| Crystal | Symmetry | System | Method | Remark | Result | measured |
|---|---|---|---|---|---|---|
| Mg4ZnSe5 | R-3m | - | PET-MAD-S 1.6 (machine-learned potential) | - | volume 20 Å³ per atom | - |
| paraelectric thiourea (CH₄N₂S) | - | - | HSE06+BSE | - | binding energy of the lowest direct exciton 1.465 eV; energy of the lowest bright exciton 3.700 eV; refractive index at 589 nm with excitons 1.987 | - |
| trigonal Na₂KCl₃ | P3̄m1 | - | DFT (LDA) | - | shear modulus (Hill average) 15.06 GPa; Young's modulus (Hill average) 38.55 GPa; elastic constant C11 46.46 GPa; elastic constant C12 16.64 GPa; elastic constant C13 23.03 GPa | - |
| monoclinic Al₂Ti₂C₃ | C2/m | - | PBEsol+DMFT | - | largest lasting moment of a d shell in the paramagnet 0.083 μB; largest instantaneous moment of a d shell 1.494 μB; mass enhancement of the quasiparticles 1.064 | - |
| tetragonal Ni₅Cr | P4/mmm | - | DFT (r2SCAN) | - | density of states within about 0.2 eV of the Fermi level 1.167 states/eV per atom; spin polarisation near the Fermi level -40.10 %; largest spin moment on one atom 0.797 μB | - |
| trigonal Zr₃Hf₂N₄ | P3̄m1 | under 12 GPa pressure | DFT (r2SCAN) | doubtful | density of states within about 0.2 eV of the Fermi level 0.369 states/eV per atom | - |
| monoclinic Y₅O₇ | C2/m | +1.5% uniaxial strain parallel to [010] | HISS | - | volume 14 Å³ per atom | - |
| monoclinic ZrHf₂O | Cc | - | MACE-MPA-0 (machine-learned potential) | without LO-TO splitting | top optical phonon 401 cm⁻¹ | - |
| rhombohedral Zr₄N₃ | R3m | +1.6% equibiaxial strain in (0001) | DFT-PBEsol | doubtful: the average over energy may be far from the value at the Fermi level itself, and can even change the other way | density of states within about 0.2 eV of the Fermi level 0.648 states/eV per atom | - |
| monoclinic ZrCdSi₂O₇ | C2 | -4.5% uniaxial strain parallel to [100] | DFT (LDA) | - | mean electron mass 0.55 electron masses | - |
| tetragonal Cu₂USi₂ | I4/mmm | - | hybrid DFT (HSE06) | - | net moment 0.0 μB per atom | saturation moment per atom 0.31 μB (single crystal, 4.2 K, magnetisation) |
| trigonal Ga₂PdPt₃Y₂ | P3m1 | - | hybrid DFT (HSE06) | - | energy of formation -1.2 eV per atom | - |
| rhombohedral WMn₃O₆ | R3̄ | -1.5% uniaxial strain parallel to [112̄0] | Hartree-Fock | not the ground state | largest spin moment on one atom 4.729 μB | unstrained WMn3O6 (Ni3TeO6-type, R3): ordered moment 4.4 μB (for Mn, 5 K, neutron powder diffraction) |
| tetragonal AlRu₂Y₃ | P4/mmm | fixed Y₃Ru₂In cell | hybrid DFT (HSE06) | - | density of states within about 0.2 eV of the Fermi level 0.455 states/eV per atom; shear modulus (Hill average) 45.59 GPa; Young's modulus (Hill average) 114.3 GPa; elastic constant C11 168.9 GPa; elastic constant C12 39.41 GPa; elastic constant C13 48.32 GPa | - |
| B7P3As2Sb2 | R3m | - | GFN1-xTB (tight binding) | - | mean electron mass 0.42 electron masses | - |
| tetragonal PbSr₃S₄ | P4/mmm | fixed Sr₃CaS₄ cell | DFT-PBEsol | - | elastic Debye temperature 298.4 K | - |